Simulation summary

Calculations on NbTeCl [Pnma] with HSEsol yield an E_f of -1.02 eV atom⁻¹.
Experiment gives BeNa2F4 (Pnma) a volume of 12.49 Å³/atom (diffraction). With r2SCAN+rVV10, we obtain for gamma-BeNa₂F₄ an average volume per atom of 12.0 Å^3/atom.
With r2SCAN, we obtain for Co₂Y₃B₂N₃ [I4/mmm] an E_f of -0.94 eV atom⁻¹.
With PBE, we obtain for Mn2NCl [R-3m] an E_f of -0.33 eV atom⁻¹.
With PBE, we obtain for WMnB2 [Pmc21] a D_calc of 11.35 g/cm^3, an energy above the lowest-energy combination of other phases of 13 meV/atom, a cohesive energy E_c of 6.62 eV atom⁻¹ and a total density of states (TDOS) at E_F of 0.33 per eV per atom.
In experiments on BiOCl (P4/nmm), the thermal conductivity is 1.2 W/(m K) (polycrystal, in the basal plane, 295 K). Calculations on tetragonal BiOCl [P4/nmm] (temperature: 300) with Boltzmann equation in PET-MAD, on a structure that the potential relaxed and DFT didn't yield a direction-averaged lattice thermal conductivity at 300 K from the phonon BTE with a machine-learning interatomic potential of 2.85 W/(m K), a MLIP-BTE lattice thermal conductivity κ_L in the best-conducting direction at 300 K of 3.91 W/(m K), a smallest principal value of the MLIP-based BTE lattice thermal conductivity tensor at 300 K of 0.72 W/(m K), a lattice thermal conductivity anisotropy ratio κ_max/κ_min at 300 K (BTE, machine-learned potential) of 5.42, an isotopically pure mean κ_L at 300 K (MLIP, BTE) of 2.87 W/(m K) and an average phonon broadening relative to mode frequency at 300 K from the BTE with a machine-learning force field of 4.4 %.
With HSE06, we obtain for Ag₃LiO₂ [Ibam] a calculated minimum direct band gap of 1.84 eV.
With r2SCAN, we obtain for Pt₄La₃Ge₄ [Immm] a ħω_p (minimum over directions) of 3.02 eV, a maximum directional plasma frequency ω_p,max of 3.97 eV, an rms Fermi velocity of 4.21 10⁵ m/s, a resistivity–mean free path product of 17.8 10⁻¹⁶ Ω m², a (ρλ)_min (best transport axis) of 13.6 10⁻¹⁶ Ω m² and a ρλ figure of merit along the least favorable axis of 26.3 10⁻¹⁶ Ω m².